First-principles data

formula & space group & system & functional & result & measured \\
\hline
ZnIn$_{2}$TiO$_{6}$ & R3, rhombohedral & -1.5% axial strain in the [0001] direction & r²SCANh & calculated minimum direct band gap 4.029 eV & - \\
CaFe2O4-type SrIn$_{2}$O$_{4}$ & - & (010) biaxial strain, ε = -3% & MGGAC & calculated minimum direct band gap 3.107 eV & unstrained SrIn2O4 (orthorhombic, Pnma): band gap = 3.67 eV (powder, diffuse reflectance) \\
Cs3Cd2Cl7 & I4/mmm & - & r²SCAN+D3(BJ) & calculated minimum direct band gap 3.624 eV & - \\
GeBi$_{2}$S$_{4}$ & R$\bar{3}$m, rhombohedral & at 1.5 GPa & r2SCAN & calculated minimum direct band gap 0.833 eV & - \\
K2NaLiS2 & P-4m2 & - & AK13 & calculated minimum direct band gap 6.474 eV & - \\
Zn$_{2}$SnGeP$_{4}$ & I$\bar{4}$, tetragonal & +3.6% shear, axes [100] and [001] & mTASK & calculated minimum direct band gap 2.123 eV & - \\
wurtzite MgTe & - & at 1 GPa & HSE06 & calculated minimum direct band gap 3.432 eV & MgTe (β, wurtzite, P63mc) at ambient pressure: band gap = 3.49 eV (direct) \\
K$_{2}$PBr$_{5}$ & I4mm, tetragonal & - & HSE06 & calculated minimum direct band gap 3.403 eV & - \\
Zn2Cd3SSe4 & Imm2 & - & AK13 & calculated minimum direct band gap 2.301 eV & - \\
NaLiTeO$_{4}$ & I$\bar{4}$, tetragonal & - & r2SCAN & calculated minimum direct band gap 3.743 eV & - \\
corundum-type Ga$_{2}$O$_{3}$ & - & +1.5% axial strain in the [1$\bar{1}$00] direction & HSE06 & calculated minimum direct band gap 4.771 eV & unstrained Ga2O3 (α (corundum), R-3c): smallest direct gap = 5.3 eV \\
MgAl$_{2}$Se$_{4}$ & I$\bar{4}$, tetragonal & - & PBEsol & calculated minimum direct band gap 2.654 eV & - \\
cubic Ba$_{2}$CaWO$_{6}$ & - & - & HSEsol & calculated minimum direct band gap 4.353 eV & Ba2CaWO6 (I4/m): band gap = 3.6 eV (powder, diffuse reflectance) \\
PtSSe & R-3m & - & HSE06+D3(BJ) & calculated minimum direct band gap 1.297 eV & - \\
α-MgCl2 & R-3m & - & SOGGA11-X & calculated minimum direct band gap 8.910 eV & band gap = 9.2 eV \\
YScO4 & Cm & - & HSE06 & calculated minimum direct band gap 5.636 eV & - \\
CdClI & P3m1, trigonal & - & r²SCANh & calculated minimum direct band gap 3.123 eV & - \\
Zn3SSeTe & Imm2 & - & HSE06 & calculated minimum direct band gap 2.118 eV & - \\
BaMgTl$_{2}$Cl$_{6}$ & R$\bar{3}$, rhombohedral & keeping the SrMgTl$_{2}$Cl$_{6}$ lattice & HSE06 & calculated minimum direct band gap 5.133 eV & - \\
SiP & P$\bar{3}$m1, trigonal & (0001) biaxial strain, ε = +1% & r²SCAN+D3(BJ) & calculated minimum direct band gap 2.015 eV & unstrained SiP (Cmc21): band gap = 1.71 eV \\
Li$_{4}$AgBr$_{5}$ & R3m, rhombohedral & - & HSE06 & calculated minimum direct band gap 3.827 eV & - \\
MgCd3Te4 & P-43m & - & HSE06 & calculated minimum direct band gap 1.943 eV & - \\
SrAl$_{2}$O$_{4}$ & C2, monoclinic & (010) biaxial strain, ε = +1.5% & DD-r²SCANH & calculated minimum direct band gap 8.027 eV & unstrained SrAl2O4 (P21): optical gap = 6.5 eV (onset of fundamental absorption in VUV spectra) \\
Cd2HgSe3 & Cc & +1.5% biaxial strain in the (001) plane, other dimensions held & HSEsol & calculated minimum direct band gap 0.768 eV; ΔE vs. the undeformed cell 4.980 meV per atom; mean in-plane stress σ$_{∥}$ (positive = tensile) 1.826 GPa & - \\